GGA-PBE run on Ti3Ni7Al5 (R3m, no. 160) finished: V/N = 13.3 Å^3/atom
r²SCAN run on Sm2Bi (I4/mmm, no. 139) finished: V/N = 30.8 Å^3/atom
r2SCAN+rVV10 run on BiIrSe (P213) finished: V/N = 21.0 Å^3/atom
GGA-PBE run on FeCr(BO3)2 (R-3) finished: V/N = 9.0 Å^3/atom
r²SCAN run on strontium perchlorate (C2/m, no. 12) finished: V/N = 12.8 Å^3/atom [lab value: Sr(ClO4)2 (Pbca): volume 14.79 Å³/atom (298 K, diffraction)]
r2SCAN+U run on O'3-sodium nickel dioxide (C2/m, no. 12) finished: V/N = 9.8 Å^3/atom [lab value: volume 9.98 Å³/atom (diffraction)]
r²SCAN run on BaPd2Pb2 (P4/nmm, no. 129) finished: V/N = 26.2 Å^3/atom
r²SCAN run on chromous fluoride (P-1, no. 2) finished: V/N = 13.2 Å^3/atom [lab value: CrF2 (P21/c): volume 12.96 Å³/atom (diffraction)]
r2SCAN+U run on LiNi2FeO4 (P2/m, no. 10) finished: V/N = 9.0 Å^3/atom
r2SCAN+rVV10 run on wurtzite magnesium telluride finished: V/N = 33.4 Å^3/atom [lab value: volume 33.00 Å³/atom (diffraction)]
r2SCAN+rVV10 run on CoMn2O5(OH) (Pmn21) finished: V/N = 8.2 Å^3/atom
r2SCAN+rVV10 run on LiNbN2 (P2/m, no. 10) finished: V/N = 11.0 Å^3/atom
r²SCAN run on Li4SrN2 (R-3m, no. 166) finished: V/N = 11.0 Å^3/atom
GGA-PBE run on strontium zincate (I-42d, no. 122) finished: V/N = 14.9 Å^3/atom [lab value: SrZnO2 (Pnma): volume 13.90 Å³/atom (diffraction)]
r2SCAN+U run on K3Ti2V2F13 (I4/mmm, no. 139) finished: V/N = 13.4 Å^3/atom
r2SCAN+rVV10 run on RaCdSnTe4 (I-4, no. 82) finished: V/N = 39.6 Å^3/atom
r²SCAN run on lanthanum vanadium trioxide (Imma, no. 74) finished: V/N = 12.0 Å^3/atom [lab value: LaVO3 (Pnma): volume 12.11 Å³/atom (diffraction)]
r²SCAN run on MgIr5B4 (Immm, no. 71) finished: V/N = 12.1 Å^3/atom
HSEsol run on LiSrBi (Pnma, no. 62) finished: V/N = 28.0 Å^3/atom
GGA-PBE run on Rb2GeSe3 (C2/m, no. 12) finished: V/N = 36.8 Å^3/atom [lab value: volume 33.99 Å³/atom (diffraction)]
r²SCAN run on Li9Ir5Ga4 (P-3m1, no. 164) finished: V/N = 13.1 Å^3/atom
r2SCAN+rVV10 run on MoSeCl3 (C2/m, no. 12) finished: V/N = 23.5 Å^3/atom [lab value: MoSeCl3 (C2/c): volume 24.53 Å³/atom (293 K, diffraction)]
r²SCAN run on CsLaTe2 (R-3m) finished: V/N = 43.9 Å^3/atom
r²SCAN run on NbNiP (P-62m, no. 189) finished: V/N = 12.9 Å^3/atom
GGA-PBE run on MnFeCo2P2 (Pmn21, no. 31) finished: V/N = 11.1 Å^3/atom
optB88-vdW run on TlAcTe2 (R-3m) finished: V/N = 40.3 Å^3/atom
r²SCAN run on BaPdP2 (Cmcm) finished: V/N = 28.5 Å^3/atom
GGA-PBE run on CsTlI4 (I-4, no. 82) finished: V/N = 55.3 Å^3/atom
GGA-PBE run on Ti2MoB6 (P6/mmm, no. 191) finished: V/N = 8.6 Å^3/atom
r²SCAN run on LaMo2Si2C (P4/mmm, no. 123) finished: V/N = 16.4 Å^3/atom
r²SCAN run on HfTiNi6 (P4/mmm, no. 123) finished: V/N = 12.0 Å^3/atom
r2SCAN+rVV10 run on double perovskite caesium sodium bismuth chloride finished: V/N = 31.2 Å^3/atom [lab value: volume 31.87 Å³/atom (298 K, diffraction)]